Computed values

- cubic VCoSi (space group No. 216), +1.6% biaxial strain in the (001) plane: DFT (r2SCAN) density 5.764 g/cm³, mean distance to the nearest neighbour 2.346 Å, shortest distance from Co to its first shell of neighbours 2.346 Å, longest distance from Co to its first shell of neighbours 2.346 Å, strain normal to the (001) plane -1.175 %
- trigonal Zr2VMo3N6 (space group No. 149): DFT (r2SCAN) density 7.983 g/cm³, mean distance to the nearest neighbour 2.174 Å, lattice constant a 5.048 Å, lattice constant c 5.704 Å, mean distance from the V site to its 6 nearest neighbours 2.141 Å
- trigonal PbAu2ZnGa (space group No. 156): DFT-PBEsol density 11.50 g/cm³, mean distance to the nearest neighbour 2.660 Å, lattice constant a 4.273 Å, lattice constant c 6.726 Å, mean distance from the Pb site to its 6 nearest neighbours 2.983 Å
- Hg7S3Te4 (space group Imm2): DFT (r2SCAN) density 7.676 g/cm³, mean distance to the nearest neighbour 2.673 Å, lattice constant a 4.448 Å, lattice constant b 31.24 Å, lattice constant c 6.260 Å, mean distance from the Hg site to its 4 nearest neighbours 2.732 Å
- CuGeAsS (space group R3m): DFT (r2SCAN) density 5.035 g/cm³, mean distance to the nearest neighbour 2.283 Å, lattice constant a 3.843 Å, lattice constant c 18.81 Å, mean distance from the S site to its 4 nearest neighbours 2.276 Å
- HgIn4Sb4S (space group R3m): DFT (r2SCAN) density 5.829 g/cm³, mean distance to the nearest neighbour 2.738 Å, lattice constant a 4.589 Å, lattice constant c 55.26 Å, mean distance from the Hg site to its 4 nearest neighbours 2.771 Å
- hexagonal YTeH (space group No. 194): DFT (r2SCAN) density 6.098 g/cm³, mean distance to the nearest neighbour 2.587 Å, lattice constant a 3.993 Å, lattice constant c 8.580 Å, mean distance from the Te site to its 12 nearest neighbours 3.149 Å
- Na3ZnF6 (space group R3): DFT (r2SCAN) density 3.247 g/cm³, mean distance to the nearest neighbour 2.032 Å, lattice constant a 5.557 Å, lattice constant c 14.25 Å, mean distance from the Zn site to its 6 nearest neighbours 1.944 Å
- trigonal BaCaCu2Zn2 (space group No. 164): DFT (r2SCAN) density 5.214 g/cm³, mean distance to the nearest neighbour 2.796 Å, lattice constant a 4.422 Å, lattice constant c 8.187 Å, mean distance from the Cu site to its 3 nearest neighbours 2.553 Å
- rhombohedral potassium hexafluororuthenate(V) (KRuF6) (space group No. 148): DFT (r2SCAN) (remark: doubtful) density 2.569 g/cm³, lattice constant a 6.046 Å, lattice constant c 15.57 Å, mean distance from the K site to its 6 nearest neighbours 2.641 Å [lab value: a = 7.46 Å (powder X-ray diffraction)]
- AcAgOS (space group P4/nmm): hybrid DFT (HSE06) density 7.924 g/cm³, mean distance to the nearest neighbour 2.567 Å, lattice constant a 4.176 Å, lattice constant c 9.203 Å, mean distance from the S site to its 4 nearest neighbours 2.680 Å
- rhombohedral CdPbF6 (space group No. 148): DFT (r2SCAN) (remark: doubtful: two programs disagree under PBEsol) density 5.767 g/cm³, lattice constant a 5.311 Å